Calculated properties

When germanium tetrachloride in P21/c is calculated with r²SCAN+D4, the static dielectric constant is 3.2.
When L12 HfPt3 in Pm-3m is calculated with PBE, the average volume per atom is 16.4 Å³/atom. Measurements on HfPt3 (P63/mmc) find a volume of 15.83 Å³/atom (diffraction).
When Rb2LuInBr6 in Pc is calculated with r²SCAN+rVV10, the average volume per atom is 35.9 Å³/atom.
When Li2Mn2O3 in I-4m2 (start: HSE06) is calculated with spin-polarised G0W0@HSE06, the E(lowest unoccupied d) − E_CBM (G₀W₀/HSE06) is 2.11 eV.
We ran HSE06 on KMn2P2 in I4/mmm and found that its ΔH_f is -0.56 eV/atom.
When CuInF6 in P312 is calculated with r2SCAN, the mean binding energy of Li in the voids is 5.36 eV per atom, the swelling on filling with Li is 6.6 %, the mean voltage on filling with Li is 5.36 V, the energy above rivals once filled with Li is 15 meV per atom and the mean voltage of filling it with Li is 5.36 V.
When C8N4S2 in Imm2 is calculated with r²SCAN+rVV10, the average volume per atom is 17.5 Å³/atom.
When Rb2Y2FeO5 in P1 is calculated with r²SCAN+U, the ρ_calc is 4.98 g/cm³ and the ΔE vs. competing phases is 63 meV atom⁻¹.
We ran r2SCAN on LaPdCu in P63/mmc and found that its magnetization M is 0.00 Bohr magnetons per atom.
When Ba2SbTe in I41/amd (no spin) is calculated with r2SCAN, the ΔH_f is -1.50 eV/atom.
When RbKNb2O6 in P4mm is calculated with r2SCAN, the calculated E_g^dir is 2.01 eV.
We ran HSE06 on Cs3P7 in P41 and found that its average volume per atom is 35.9 Å³/atom.
We ran r²SCAN+rVV10 on RbAgMn3Se4 in Cmm2 and found that its ΔH_f is -0.89 eV/atom.
When K2TiSiO5 in C2/m (compare: mixture) is calculated with PBE, the equilibrium volume V_0 (GGA-PBE) is 18.85 Å³/atom and the PBE formation energy is -2.596 eV/atom.
We ran r2SCAN on Li2OsNbO6 in R3 and found that its largest atomic magnetic moment is 1.24 Bohr magnetons, its μ_0M is 0.00 T and its ferromagnetic stabilization energy relative to the lowest competing magnetic order is -92 meV per magnetic atom.
We ran r2SCAN on Y2BeSi3 in P6/mmm and found that its ρ_calc is 4.17 g/cm³, its E_coh is 5.05 eV/atom and its total DOS at the Fermi energy is 0.24 per eV per atom.
We ran r²SCAN+rVV10 on Be2HfS4 in P-3m1 and found that its magnetization M is 0.00 Bohr magnetons per atom.
We ran r²SCAN+rVV10 on NaTl2ScBr6 in Fm-3m and found that its ΔH_f is -1.50 eV/atom.
When BaPbHf2O6 in R3m is calculated with PBE, the calculated E_gap is 3.62 eV.
We ran r2SCAN on Li3NiCu5Ge3 in P-6m2 and found that its average volume per atom is 12.9 Å³/atom.
We ran r²SCAN+D4 on (C3N3Cl3)(Cl2)2 in Cm and found that its ρ_calc is 2.06 g/cm³ and its ΔE vs. competing phases is 123 meV atom⁻¹.
We ran r2SCAN on LiZnVO4 in Cmcm and found that its magnetization M is 0.00 Bohr magnetons per atom.
When dichlorine monoxide in I41/amd is calculated with rev-vdW-DF2, the ρ_calc is 2.30 g/cm³ and the ΔE vs. competing phases is 222 meV atom⁻¹.
We ran r2SCAN on CdSbO2Cl in Pbcm and found that its ΔH_f is -1.36 eV/atom.